Computed values

## PuSi (Pnma)
DFT-r2SCAN results
density of states within about 0.4 eV of the Fermi level: 1.155 states/eV per atom
spin polarisation near the Fermi level: 73.16 %
largest spin moment on one atom: 5.087 μB

## Y3Pd2Al7 (R-3m)
mBEEF results
density of states within about 0.4 eV of the Fermi level: 0.442 states/eV per atom

## WMo2IrO8 (P2/m)
DFT (LDA) results
density of states within about 0.4 eV of the Fermi level: 0.462 states/eV per atom

## Co (cobalt) (No. 63), FM spin arrangement
HSE12 results
density of states within about 0.4 eV of the Fermi level: 0.179 states/eV per atom
spin polarisation near the Fermi level: 1.61 %
largest spin moment on one atom: 2.125 μB
lab value: Co (P63/mmc): ordered moment = 1.72 μB (for Co, 0 K, neutron diffraction)

## Fe3 Ru4 Si1 (No. 139)
HISS results
density of states within about 0.4 eV of the Fermi level: 0.423 states/eV per atom
largest spin moment on one atom: 3.698 μB

## FeCo2NiPd (P-1), P-1 order with 80% unlike pairs
MS1 results
remark: doubtful: the cells may be in different spin or electronic states, so their differences needn't come from the stated change
density of states within about 0.4 eV of the Fermi level: 0.678 states/eV per atom
spin polarisation near the Fermi level: -57.86 %
largest spin moment on one atom: 2.823 μB

## Ge3 Np1 (No. 123)
DFT (LDA) results
density of states within about 0.4 eV of the Fermi level: 1.388 states/eV per atom
largest spin moment on one atom: 2.918 μB

## La2Co4SiGeN2 (Amm2), spins alternating (010) planes
DFT-PBEsol results
density of states within about 0.4 eV of the Fermi level: 0.845 states/eV per atom
largest spin moment on one atom: 0.000 μB
energy relative to the ferromagnetic start: 4.34 meV per Co atom

## PuB₁₂ (plutonium dodecaboride) (No. 225)
PBEsol+SOC results
density of states within about 0.4 eV of the Fermi level: 0.264 states/eV per atom
largest spin moment on one atom: 3.758 μB
largest orbital moment on one atom, in size: 1.494 μB

## Fe2 Hf3 Ni1 (No. 139), ordered I4/mmm structure with 56% unlike-atom pairs
DFT-HSE06 results
density of states within about 0.4 eV of the Fermi level: 0.444 states/eV per atom

## Al1 Cu4 Ga2 In1 Pd4 Ti4 (No. 121)
SOGGA11 results
density of states within about 0.4 eV of the Fermi level: 0.520 states/eV per atom

## O4 V2 Zn1 (No. 141), under biaxial strain of +3% in the (001) plane
DFT-r2SCAN results
density of states within about 0.4 eV of the Fermi level: 0.543 states/eV per atom
largest spin moment on one atom: 1.675 μB
lab value: unstrained O4 V2 Zn1 (I41/amd): ordered moment = 0.65 μB (for V, 1.8 K, neutron powder diffraction)

## Fe2IrZn (Cmmm), spins up-up-down
DFT-PBEsol results
density of states within about 0.4 eV of the Fermi level: 1.034 states/eV per atom
spin polarisation near the Fermi level: -5.47 %
largest spin moment on one atom: 2.308 μB
energy relative to the parallel start: 62.26 meV per Fe atom

## Cr1 Pb1 Rh2 (No. 139), at the lattice parameters of CrRh₂Sn
rSCAN results
density of states within about 0.4 eV of the Fermi level: 0.481 states/eV per atom
largest spin moment on one atom: 2.934 μB

## Ag3 F7 Fe1 (No. 65)
AM05 results
density of states within about 0.4 eV of the Fermi level: 0.559 states/eV per atom
spin polarisation near the Fermi level: 31.39 %
largest spin moment on one atom: 3.992 μB

## Cr3 Ni1 P4 (No. 6)
DFT-PBEsol results
density of states within about 0.4 eV of the Fermi level: 0.697 states/eV per atom
spin polarisation near the Fermi level: -5.08 %
largest spin moment on one atom: 0.885 μB

## Hf1 O8 Ru2 Ta1 (No. 12)
DFT-PBEsol results
density of states within about 0.4 eV of the Fermi level: 0.622 states/eV per atom
spin polarisation near the Fermi level: -20.95 %
largest spin moment on one atom: 0.454 μB

## Ag1 As6 C8 Cu1 (No. 8)
rev-vdW-DF2 results
density of states within about 0.4 eV of the Fermi level: 0.256 states/eV per atom

## Co2 Mn1 Pt9 (No. 123)
LDA+SOC results
density of states within about 0.4 eV of the Fermi level: 1.262 states/eV per atom
largest spin moment on one atom: 3.449 μB
largest orbital moment on one atom, in size: 0.055 μB

## Mo1 Nb2 S8 Ta1 (No. 25), ε_[100] = -0.5%, uniaxial
r²SCAN+D3(BJ) results
density of states within about 0.4 eV of the Fermi level: 0.531 states/eV per atom
energy relative to the unstrained cell: 0.307 meV/atom
uniaxial stress, positive in tension: -0.932 GPa

## C4 F2 In1 S2 (No. 2)
rMS-RPBEl results
density of states within about 0.4 eV of the Fermi level: 0.103 states/eV per atom

## Co1 Fe1 Ge1 Ru1 (No. 160)
HISS results
density of states within about 0.4 eV of the Fermi level: 0.155 states/eV per atom
spin polarisation near the Fermi level: 95.80 %
largest spin moment on one atom: 3.399 μB

## Nb6Pt7 (R-3m)
PBEsol+SOC results
density of states within about 0.4 eV of the Fermi level: 0.882 states/eV per atom

## In7 Pt4 Rh2 Sn1 (No. 6), +1.6% strain along the [100] axis, no transverse cell relaxation
r²SCAN+SOC results
density of states within about 0.4 eV of the Fermi level: 0.488 states/eV per atom

## Zr4Ni5Au3Sn4 (P-43m)
DFT (LDA) results
remark: doubtful
density of states within about 0.4 eV of the Fermi level: 0.401 states/eV per atom

## Co2 Fe1 Ge2 Mn1 (No. 26)
DFT (LDA) results
density of states within about 0.4 eV of the Fermi level: 0.893 states/eV per atom
spin polarisation near the Fermi level: -35.85 %
largest spin moment on one atom: 2.905 μB

## SrIr2In9 (P6/mmm)
vdW-DF-cx results
density of states within about 0.4 eV of the Fermi level: 0.315 states/eV per atom

## Co3 Ge1 Si1 (No. 63), AFM, alternating (100) planes
WC results
density of states within about 0.4 eV of the Fermi level: 0.898 states/eV per atom
largest spin moment on one atom: 0.096 μB

## Al1 Nb3 Ni2 Ru6 (No. 71), at the lattice parameters of Nb₃Ru₆Ti₂Al
DFT-PBEsol results
density of states within about 0.4 eV of the Fermi level: 1.171 states/eV per atom

## S5 Sn3 Te3 Zr1 (No. 156), under 1 GPa pressure
rev-vdW-DF2 results
density of states within about 0.4 eV of the Fermi level: 0.331 states/eV per atom

## Ag1 Ca1 Pd1 Sn2 (No. 5)
MS-PBEl results
density of states within about 0.4 eV of the Fermi level: 0.395 states/eV per atom

## Co6 Mg1 Sc1 Ti4 (No. 139), under 15 GPa pressure
optB88-vdW results
density of states within about 0.4 eV of the Fermi level: 0.882 states/eV per atom
largest spin moment on one atom: 0.000 μB